First-principles data

At the r²SCAN+SOC level, the (100) Pd8Al2Sb surface in C2/m, monoclinic (19.8 Å film) shows a work function φ of 4.6 eV.

At the sX-LDA level, Ta3Si5C8 in P3m1, trigonal shows an electronic density of states near the Fermi level (within about 0.4 eV) of 0.276 states/eV per atom.

At the rev-vdW-DF2 level, a neutral Cu-on-Mg antisite in SrMgCu2 in P63/mmc (32-atom cell) shows an electronic density of states near the Fermi level (within about 0.4 eV) of 0.462 states/eV per atom.

According to HSE, the (010) surface of Ti2V2C3 in C2/m (6.0 Å film) has an electronic density of states near the Fermi level (within about 0.2 eV) of 0.271 states/eV per atom, a spin polarization around the Fermi energy of 34.30 % and a largest atomic spin magnetic moment of 1.300 μ_B.

According to PET-MAD-S 1.6 (machine-learned potential), Y5ZrSb6 in C2/m has a min. optical phonon freq. at Γ (imag. as negative) of 46.19 cm⁻¹.

According to rVV10, WHfTe3S in Cm, monoclinic has an electronic density of states near the Fermi level (within about 0.4 eV) of 0.626 states/eV per atom, a VRH shear modulus G of 20.17 GPa, an E_VRH of 51.43 GPa, a frequency of the highest optical mode at Γ in the computed cell of 328.3 cm⁻¹ and a Hill-averaged Poisson ratio of 0.275.

According to LDA, Sc2O2ClBr in Pmm2, orthorhombic (remark: doubtful) has an effective mass of electrons of 1.60 m_e.

According to GAM, HfZr2MoN4 in P3m1 has an electronic density of states near the Fermi level (within about 0.4 eV) of 0.553 states/eV per atom.

According to SCAN, Si2PN in P2/m has a median optical excitation energy of 4.603 eV.

According to MACE-MPA-0 (machine-learned potential), Ti3ZrO8 in I-42m, tetragonal has a formation enthalpy of -3.2 eV per atom.

According to BEEF-vdW, a Cu dopant on a Ge site (Cu_Ge) in Cd2GeAs4 in Pnma, orthorhombic (1 in 4) (remark: doubtful: it includes the strain energy of another functional's geometry) has a ΔE_sub of 1.4 eV.

At the HSE level, Sr2Pd5P2 in P4/mmm, tetragonal shows an electronic density of states near the Fermi level (within about 0.4 eV) of 0.285 states/eV per atom.

At the vdW-DF-cx level, the neutral Li self-interstitial (Li_i) in Li2MgRuO4 in P2/m, monoclinic (32-atom cell) shows a net spin magnetisation per cell of 6.985 μ_B and a largest atomic spin magnetic moment of 1.305 μ_B.

According to r²SCAN, Ni2ZnSn3Pb in Cm, monoclinic has a formation enthalpy of -0.1 eV per atom.

At the EV93 level, neutral Li in an interstitial position (Li_i) in cubic perovskite TlMnCl3 in Pm-3m, cubic (30-atom cell) (remark: doubtful: the moment doesn't fit the electron count, so bands are partly filled on this k-mesh) shows a computed largest spacing between adjacent energy levels near the Fermi level of 2.579 eV and a computed occupied-unoccupied gap of 0.000 eV.

According to TPSS, Sc8Se in P-62m, hexagonal has an electronic density of states near the Fermi level (within about 0.4 eV) of 1.169 states/eV per atom.

At the GGA-PBEsol level, a S dopant on an I site (S_I) in LiI in Fm-3m, cubic (1 in 27) shows a ΔE_sub of 2.1 eV.

According to HSE, the (001) Ti6C2O surface in P42/mnm, tetragonal (13.7 Å film) has a computed E_gap of 0.0 eV.

At the r²SCAN level, MnCoGe in Pnma shows an electronic density of states near the Fermi level (within about 0.4 eV) of 0.310 states/eV per atom, a spin polarization around the Fermi energy of 17.09 % and a largest atomic spin magnetic moment of 3.603 μ_B. Measurements on it find an ordered moment of 3.54 μB (for Mn, 1.2 K, neutron powder diffraction).

At the GAM level, a (010) film of MgCd4Se5 (about 9 Å thick ({110} on the underlying cubic axes)) shows an electron affinity of 4.1 eV.

At the MACE-MPA-0 (machine-learned potential) level, the (100) NiNbO4 surface in I41md, tetragonal (9.8 Å film) shows a surface energy σ of 0.5 J/m2.

At the HSE level, Bi substituting for Te (site 2 of 4) in BaCu6SeTe6 in P2 (1 in 12) shows a computed occupied-unoccupied gap of 0.000 eV.

At the r²SCAN+SOC level, the (11-20) NiAs-type TiSe surface (10.1 Å film) shows an electronic density of states near the Fermi level (within about 0.2 eV) of 0.692 states/eV per atom.

At the SevenNet-l3i5 (machine-learned potential) level, In3Ga2PAs4 in Cm shows a K_0 of 53 GPa.

At the AM05 level, a Zr dopant on a Cd site (Zr_Cd) in hexagonal CdS (1 in 18) (remark: doubtful: it includes the strain energy of another functional's geometry) shows a ΔE_sub of 0.3 eV.

At the MACE-MPA-0 (machine-learned potential) level, the (11-20) SrMg2As2 surface in P-3m1, trigonal (17.6 Å film) shows a surface energy σ of 0.7 J/m2.

At the r²SCAN+SOC level, HfZrNb2Sn2 in I4mm, tetragonal shows an electronic density of states near the Fermi level (within about 0.4 eV) of 0.551 states/eV per atom.

At the HSE level, the (101) surface of Ca3Ga2O6 in I4/mmm (7.4 Å film) shows a surface energy σ of 0.8 J/m2.

According to r²SCAN+D3(BJ), Zr2TaSeS4Te in Cm has a D_calc of 5.447 g/cc, an average nearest-neighbor distance of 2.556 Å, an a-axis lattice constant of 18.82 Å, a b lattice parameter of 3.617 Å, a lattice constant c of 6.252 Å and a ∠(a, c) of the conventional cell of 90.61 °.

At the HSE level, a (110) film of YSc2Cu (about 8 Å thick (on the ordered crystal's own axes), with Hf for the outermost Sc) shows a net spin moment of 0.3 μB/atom.

According to r²SCAN+SOC, the (100) La4BBrCl4 surface in C2/m, monoclinic (8.6 Å film) has an electronic density of states near the Fermi level (within about 0.2 eV) of 0.433 states/eV per atom.

According to GGA-PBEsol, NaPSe3 in P-1, triclinic has a min. optical phonon freq. at Γ (imag. as negative) of 38.55 cm⁻¹, an ε_∞ (isotropic average) of 8.665 and a n_∞ (orientational average) of 2.944.